| Crystal | Space group | Case | Method | Result | experiment |
|---|---|---|---|---|---|
| half-Heusler PdScSb | F$\bar{4}$3m, no. 216 | P = 6 GPa | LDA | calculated bandgap energy 0.3 eV | PdScSb (F-43m) at ambient pressure: band gap 0.23 eV |
| ZnSr$_2$N$_2$ | I4/mmm, no. 139 | - | GGA-PBEsol | min. optical phonon freq. at Γ (imag. as negative) 110.2 1/cm; orientation-averaged phonon thermal conductivity at 300 K 6.425 W/(m·K); lattice thermal conductivity perpendicular to the c axis at 300 K 5.840 W/(m·K); lattice thermal conductivity κ$_L$ along c at 300 K 7.594 W/(m·K); orientation-averaged phonon thermal conductivity at 300 K for isotopically pure material 6.576 W/(m·K) | - |
| NiYSb | F$\bar{4}$3m, no. 216 | P = 2 GPa | GGA-PBEsol | atomic volume 20 Å3/atom | NiYSb (F-43m) at ambient pressure: volume 20.96 Å³/atom (diffraction) |
| AlNiAgTi | P4mm, no. 99 | - | MACE-MPA-0 (machine-learned potential) | atomic volume 15 Å3/atom | - |